{"formula": "rhombohedral Hg1 O8 S2 Sr1", "sg": "No. 148", "xc": "r2SCAN+rVV10", "remark": "doubtful", "hole mass (harmonic mean over directions) [m_e]": 2.512}
{"formula": "Mg2ZrTiPd4Bi4", "sg": "I-4", "xc": "SevenNet-l3i5 (machine-learned potential)", "lowest optical phonon at the zone centre (negative if imaginary) [cm⁻¹]": 50.15}
{"formula": "trigonal Gd2 S2 Te1", "sg": "No. 164", "xc": "PET-OMat-S (machine-learned potential)", "lowest optical phonon at the zone centre (negative if imaginary) [cm⁻¹]": 64.99}
{"formula": "trigonal Bi2 Mn1 O9 Pb3", "sg": "No. 164", "case": "lattice parameters set to Ba3MnBi2O9 values", "xc": "HSEsol", "theoretical band gap [eV]": 0.00}
{"formula": "cubic barium manganese tungstate (Ba2MnWO6)", "sg": "No. 225", "case": "pressure: 10 GPa", "xc": "DFT (r2SCAN)", "lattice constant a [Å]": 8.044, "density [g/cm³]": 7.776, "mean distance to the nearest neighbour [Å]": 2.121, "mean distance from the W site to its 6 nearest neighbours [Å]": 1.916, "measured": "Ba2MnWO6 (cubic double perovskite, Fm-3m) at ambient pressure: a = 8.187 Å (2 K, neutron powder diffraction)"}
{"formula": "triclinic C10H8Cl2F2N2Pt", "sg": "No. 2", "case": "pressure: 1.5 GPa", "xc": "DFT (LDA)", "remark": "doubtful", "hole mass (harmonic mean over directions) [m_e]": 6.258}
{"formula": "rhombohedral F3 Ge3 O4 P1", "sg": "No. 146", "xc": "r2SCAN+rVV10", "theoretical band gap [eV]": 4.72}
{"formula": "monoclinic C10H8I2N2Pt", "sg": "No. 15", "case": "pressure: 0.5 GPa", "xc": "DFT (LDA)", "theoretical smallest direct gap [eV]": 1.534}